Simulation summary

Calculations on InAlP2 (P-4m2) (-3% biaxial strain in the (100) plane) with r2SCAN meta-GGA yield a calculated electronic band gap of 1.28 eV. When In0.5Al0.5P (zincblende random alloy, F-43m) is measured, the smallest direct gap is 2.6 eV (film, low-temperature optical absorption).

Calculations on NaGaSe2O8 (C2/m) with r2SCAN meta-GGA yield a calculated electronic band gap of 3.48 eV.

With HSE06 hybrid DFT, we obtain for Li5Pd (P-62m) (on the lattice of Mg5Pd) a calculated electronic band gap of 0.00 eV.

Calculations on L12 VPt3 (+2% uniaxial strain along [111], other dimensions held) with LAK yield a calculated electronic band gap of 0.00 eV.